## CoAg4Cu3 (No. 6)
DFT-PBEsol results
formation energy: 0.2 eV/atom

## In5GaAlN7 (No. 160), uniaxially strained by -1.5% along [0001]
DFT-r2SCAN results
volume: 11 Å³/atom

## Cd4Zn4Se7Te (P3m1)
Stillinger-Weber (force field) results
bulk modulus: 60 GPa

## Ta3RhFe2Al3 (No. 189)
DFT-HSE06 results
calculated band gap: 0.0 eV

## NaCaAs (F-43m)
DFT-PBEsol results
median energy of the optical transitions: 3.865 eV

## Na2LaReN4 (No. 82)
mBJ results
calculated smallest direct gap: 2.948 eV

## PdIn3Bi3 (No. 107)
PET-MAD-S 1.6 (machine-learned potential) results
volume: 26 Å³/atom

## ZrMo2Se8 (No. 12)
rev-vdW-DF2 results
formation energy: -0.4 eV/atom

## MgSiS3 (No. 15)
r2SCAN0 results
calculated smallest direct gap: 4.072 eV

## LuTa3O9 (No. 62)
DFT-HSE06 results
calculated smallest direct gap: 4.282 eV

## CaMnF6 (P312)
PBEsol+U results
lowest optical phonon at the zone centre (negative if imaginary): 68.62 cm⁻¹

## Al2Cu3 (R-3m)
DFT-PBEsol results
bulk modulus: 124 GPa

## Hg3GeS2Se2 (No. 65)
DFT-PBEsol results
volume: 21 Å³/atom

## MgSrCaFeO6 (No. 216)
DFT-HSE06 results
magnetic moment: 0.4 μB/atom

## VIrCoNi (No. 47)
mBEEF results
remark: doubtful
calculated band gap: 0.0 eV

## Ag2MgGeSe3Te (No. 8)
DFT-PBEsol results
calculated band gap: 0.0 eV

## RbMgAuTe2 (No. 119)
TM results
remark: doubtful
hole mass (harmonic mean over directions): 0.789 m_e

## Cu3N (Pm-3m), +1.6% biaxial strain in the (110) plane
DFT-PBEsol results
volume: 14 Å³/atom
measured: unstrained Cu3N (Pm-3m): volume 13.87 Å³/atom (diffraction)

## Ga3B3N4As2 (No. 38)
rev-vdW-DF2 results
calculated band gap: 0.0 eV

## CsMnVF6 (No. 163)
DFT-r2SCAN results
volume: 19 Å³/atom

## Y3Ru2Zn4 (No. 12)
DFT-r2SCAN results
mean distance from the Y site to its first shell of neighbours: 3.075 Å

## C7H5ClO2 (P21)
MS-PBEl results
calculated band gap: 2.5 eV

## Sc3CuO (No. 63), uniaxially strained by +2% along [100]
PET-OMat-S (machine-learned potential) results
energy relative to the unstrained cell: 2.219 meV/atom
uniaxial stress, positive in tension: 2.167 GPa

## La8AsP3Sb4 (No. 139), fixed Y8AsP3Sb4 cell
DFT-PBEsol results
density of states within about 0.4 eV of the Fermi level: 0.209 states/eV per atom